We ran GGA-PBEsol on HfOS (P2$_1$3) and found that its formation energy is -2.68 eV/atom.
We ran GGA-PBE on the (11-20) surface of MgScAlO4 (R3m) (6.5 Å film) and found that its calculated band gap is 3.64 eV.
We ran vdW-DF2 on Pt$_3$Se$_4$Te$_2$ (P$\bar{3}$m1) and found that its density of states within about 0.4 eV of the Fermi level is 0.307 states/eV per atom.
We ran PBE+D3(BJ) on a sheet of In3Te4 (R-3m) (1 layer) and found that its work function is 4.92 eV.
We ran GGA-PBEsol on ScAlN$_2$ (C2/m) and found that its volume is 9.8 Å³/atom.
We ran r²SCAN on ferroelectric orthorhombic ZrO$_2$ and found that its formation energy is -3.73 eV/atom. In the lab, ZrO2 (α, monoclinic, P21/c) shows a formation enthalpy of -263.04 kcal/mol (single crystal, 298.15 K).
We ran GGA-PBEsol on Pd$_4$SiGe$_3$ (Pm) and found that its density of states within about 0.4 eV of the Fermi level is 0.268 states/eV per atom and its energy of mixing from PdGe and PdSi in the Pnma structure is 3.448 meV/atom.
We ran r²SCAN on Ag$_5$Pb$_2$O$_6$ (P$\bar{3}$1m) and found that its density of states within about 0.4 eV of the Fermi level is 0.099 states/eV per atom.
We ran GGA-PBE on CdZn$_2$Se$_3$ (P3m1) and found that its formation energy is -0.66 eV/atom.
We ran PET-OMat-S (machine-learned potential) on a neutral Y vacancy defect (Vac$_\text{Y}$) in YNi$_2$B$_2$C (I4/mmm) (30-atom supercell, elemental reference states) and found that its formation energy is 4.45 eV.
When an As substitutional on Si (As$_\text{Si}$) (site 1 of 2) in IrPtSi$_2$ (Pmn2$_1$) (1 in every 16 substituted) is calculated with SevenNet-l3i5 (machine-learned potential), the substitution energy is 0.86 eV.
We ran LDA on TiW$_2$(001) (Fmmm) (13.3 Å thick film) (remark: doubtful: it includes the strain energy of another functional's geometry) and found that its surface energy is 3.33 J/m2.
We ran HSE on ZnTe(110) (F$\bar{4}$3m) (4.3 Å thick film) and found that its ionization energy is 5.85 eV. Experimentally, it has an ionisation energy of 5.76 eV ((110) face).
We ran HSE on a 2D sheet of GeAsSe (Pnna) (2L) and found that its ionization energy is 6.14 eV.
We ran LDA on InAlO$_3$(10$\bar{1}$0) (P6$_3$/mmc) (11.3 Å thick film) (remark: doubtful: it includes the strain energy of another functional's geometry) and found that its surface energy is 1.25 J/m2.
We ran PBE+D4 on a Sb substitutional on Te (Sb$_\text{Te}$) (site 1 of 4) in Cd$_5$SeTe$_4$ (R3m) (25% Sb-doped) (remark: doubtful) and found that its net spin moment of the cell is 0.132 μB and its largest spin moment on one atom is 0.107 μB.
We ran HSE03 on a H substitutional on N (H$_\text{N}$) in Mn$_2$Co$_2$N (Cmmm) (1 in every 5 substituted) and found that its net spin moment of the cell is 47.21 μB and its largest spin moment on one atom is 2.973 μB.
When a neutral Cd vacancy defect (Vac$_\text{Cd}$) in α-CdP$_2$ (24-atom supercell) is calculated with GGA-PBEsol, the calculated widest gap near the Fermi level is 1.220 eV and the calculated gap between filled and empty levels is 0.000 eV. Measurements on undoped CdP2 (phase not stated) find a band gap of 1.93 eV (approximate).
When Sb substituting for Pb in SnPb2Si3Ge6 (P31m) (1 in 6) is calculated with r²SCAN, the lattice constant a is 7.200 Å, the lattice constant c is 6.890 Å, the mean distance from the doped site to its 4 nearest neighbours is 2.633 Å and the change in volume per atom is 0.060 %.
When Sn substituting for Tl (site 5 of 5) in Li6CdTl5 (P3m1) (1 in 15) is calculated with revTPSS, the density of states within about 0.4 eV of the Fermi level is 0.333 states/eV per atom.
When a vanadium substitutional on Ti in HfTiH$_4$ (R$\bar{3}$m) (1 in every 4 substituted) is calculated with GGA-PBE, the density of states within about 0.4 eV of the Fermi level is 0.439 states/eV per atom.
When TiSnS$_2$Se$_2$ (C2/m) is calculated with PBE+D3(BJ), the density of states within about 0.2 eV of the Fermi level is 0.289 states/eV per atom.
When Au$_2$ZnCd (P2/m) is calculated with GGA-PBEsol, the volume is 17.0 Å³/atom.
When a neutral Pt-on-Li antisite (Pt$_\text{Li}$) in NaLiPt$_4$ (F$\bar{4}$3m) (24-atom supercell, elemental reference states) is calculated with GGA-PBEsol, the formation energy is 2.71 eV.
We ran r²SCAN on the (11-20) surface of B3N2P (P3m1) (6.9 Å film) and found that its electron affinity is 4.44 eV.
We ran revPBE on HfZrO$_4$(010) (Pmmn) (3.6 Å thick film) and found that its calculated band gap is 3.69 eV.
We ran GGA-PBE on a neutral Fe-on-Li antisite in Li2FeCl4 (Cmmm) (28-atom cell) and found that its density of states within about 0.4 eV of the Fermi level is 0.400 states/eV per atom, its spin polarisation near the Fermi level is -100 %, its net spin moment of the cell is 19 μB and its largest spin moment on one atom is 3.467 μB.
We ran r²SCAN on Te substituting for Cl in a sheet of YLuCl6 (1 in 24) and found that its ionization energy is 6.81 eV.
When the (010) surface of InGa5As6 (Cm) (18.6 Å film) is calculated with HSE06+D3(BJ), the electron affinity is 4.03 eV.
When Ni$_2$AgSn(110) (Fm$\bar{3}$m) (8.6 Å thick film) is calculated with GGA-PBEsol, the work function is 4.72 eV.
We ran GGA-PBE on a Ga substitutional on Au (Ga$_\text{Au}$) in MnAu$_2$ (I4/mmm) (1 in every 18 substituted) and found that its density of states within about 0.4 eV of the Fermi level is 0.332 states/eV per atom, its spin polarisation near the Fermi level is -1.62 % and its largest spin moment on one atom is 3.937 μB.
We ran GGA-PBE on TaWN$_2$(010) (Pmc2$_1$) (11.7 Å thick film) and found that its work function is 4.34 eV.